First-principles data

| Formula | Symmetry | Method | Atomic volume [A^3/atom] | expt. |
|---|---|---|---|---|
| InAuNb6 | Pmna, no. 53 | r²SCAN | 18 | - |
| Ti12ZnMgLi2N16 | P4/mmm, no. 123 | r²SCAN | 9 | - |
| ZnCu2O2 | P41212, no. 92 | r²SCAN | 12 | - |
| MoWNbGaZnO8 | Cc, no. 9 | r²SCAN | 11 | - |
| TlF-I | - | rev-vdW-DF2 | 22 | volume = 21.91 Å³/atom (diffraction) |
| T′-La2PdO4 | I4/mmm | r²SCAN | 15 | volume = 14.82 Å³/atom (diffraction) |
| GeSbTe3 | R-3, no. 148 | HSE06+D3 | 30 | - |
| Ta8Li7NaCs16O32 | P1, no. 1 | r2SCANh | 20 | - |
| W3O6(P2O7) | P-62m | PBEsol | 14 | W3O6(P2O7) (Pnma): volume = 13.77 Å³/atom (diffraction) |
| LiPd3H4 | Pbam | r²SCAN | 9 | - |
| OsWB2 | P-6m2, no. 187 | r²SCAN | 11 | - |
| Be2LaB3O8 | P1, no. 1 | r2SCAN+rVV10 | 8 | - |
| RuZnO4 | P2/c, no. 13 | r²SCAN | 11 | - |
| Pr2Si2O7 | P21/c | r²SCAN | 14 | volume = 13.87 Å³/atom (diffraction) |
| Tl8SeSBr4 | I-4, no. 82 | r²SCAN | 33 | - |
| TiZr2N4 | Pnma, no. 62 | HSE06 | 11 | - |
| MoCuBa2O6 | Cmc21, no. 36 | r2SCAN+U | 14 | - |
| FeMnAs2 | C2/m, no. 12 | r²SCAN | 16 | - |
| MgSrOTe | P3m1, no. 156 | r²SCAN | 25 | - |
| ReTa4Si3 | I4/mcm, no. 140 | PBEsol | 15 | - |
| CH2O2F2 | C2/c, no. 15 | r²SCAN | 10 | - |
| Nb2LaSrO3N3 | Pmc21, no. 26 | HSE06 | 13 | - |
| SnTl2Cl6 | Fm-3m, no. 225 | r²SCAN | 28 | volume = 27.53 Å³/atom (diffraction) |
| Al2ZnAs2Te | Pmn21, no. 31 | r²SCAN | 25 | - |
| Li2Ca2N | R-3m | r2SCAN+rVV10 | 24 | - |
| YScTe2SeS | P1 | r²SCAN | 27 | - |
| W2NbCsSe6 | P-62m, no. 189 | r2SCAN+rVV10 | 27 | - |
| Al2GaCa3KGe3O14 | Cm, no. 8 | r2SCAN+rVV10 | 13 | - |
| Ga3GeO6 | Cm, no. 8 | r²SCAN | 11 | - |
| SnRuTiMg | F-43m, no. 216 | r²SCAN | 16 | - |
| Sn2TlSbTe2 | P-3m1, no. 164 | r²SCAN | 32 | - |
| Li3Cu3Ta2Te8 | R3m | r²SCAN | 30 | - |